DFT results

[rev-vdW-DF2] Cu5PtNi2 [#139]: heat of formation = -0.04 eV/atom
[HSE06] TiCr2Ag9 [#123], on the lattice of TiCr2Pt9: calculated band gap = 0.00 eV
[HSE06] Hf3Zr2VN6 [#156], -1% biaxial strain in the (0001) plane: mean atomic volume = 11.0 A^3/atom
[MACE-MPA-0 (machine-learned potential)] Lu6O6SeS2 [#162]: K_0 = 123 GPa
[HSE06] CsAuS2O8 [#2], on the lattice of RbAuS2O8: calculated direct band gap = 3.755 eV
[r2SCAN] SrBi2O6 [P-31m]: strong-absorption onset (α = 10 μm⁻¹) = 2.829 eV, optical reflectivity at a wavelength of 589 nm = 16.16 %, 589 nm refractive index = 2.342, 193 nm refractive index = 2.130, k at 193 nm = 0.589
[LDA] Rh2CoGe [#139], on the lattice of Rh2CoSn: magnetic moment = 0.55 μ_B/atom
[LDA] RuIr3Co4 [#12], spins parallel: magnetic moment = 0.52 μ_B/atom
[HSE06] Hf2WSi3C6 [#156]: calculated band gap = 0.00 eV
[HSE06] Hg3Zn3S2Se4 [#156]: mean atomic volume = 25.1 A^3/atom
[MACE-MPA-0+D3(BJ) (machine-learned potential)] HfZr3S6Se2 [#166]: elastic modulus C44 = 29.56 GPa, ν (Hill average) = 0.255, aggregate compressional wave velocity V_P = 4.262 km/s, polycrystalline transverse sound velocity = 2.444 km/s, θ_D^el = 283.3 K
[AM05] L10 VRh, at 3 GPa: mean atomic volume = 13.0 A^3/atom [lab value: VRh (P4/mmm) at ambient pressure: volume 13.58 Å³/atom (diffraction)]
[r2SCAN] Sr2Cu2MgO2Se2 [I4/mmm], at 8 GPa: calculated band gap = 2.22 eV
[r2SCAN+SOC] Lu8O8H7F [#160], at 15 GPa: effective mass of electrons = 0.85 m_e
[r2SCAN+D3(BJ)] Fr2AsOF5 [I4mm], at 3 GPa: effective mass of electrons = 0.68 m_e
[sX-LDA] SrHOCl [#186], +2.25% biaxial strain in the (11-20) plane, other dimensions held: calculated band gap = 5.80 eV
[revTPSS] Al3BAs4 [R3m]: effective mass of electrons = 0.10 m_e
[HSE06] PbGe3C2 [#156]: DOS within ~0.2 eV of E_F = 0.097 states/eV per atom
[TASK] lead zinc tungstate (Pb2ZnWO6) [#225]: effective mass of electrons = 1.45 m_e
[MS-PBEl] chalcopyrite CuBSe2 [#122]: hole effective mass (harmonic mean over directions) = 0.447 m_e
[HSE06] La2YBiTe2 [#44], -1.2% uniaxial strain along [001]: DOS within ~0.2 eV of E_F = 0.444 states/eV per atom, elastic strain energy = 0.765 meV per atom, applied uniaxial stress (σ > 0 for tension) = -0.647 GPa
[r2SCAN] CaYLi2Pb2 [#164], on the lattice of CaYLi2Sn2: mean nearest-neighbor separation = 2.941 angstrom, average distance from the Pb site to its 3 nearest neighbors = 2.753 angstrom
[r2SCAN] HgPbSe [#129]: 193 nm refractive index = 0.635, k at 193 nm = 1.483
[LDA] K2RuH6 [#164]: calculated direct band gap = 0.377 eV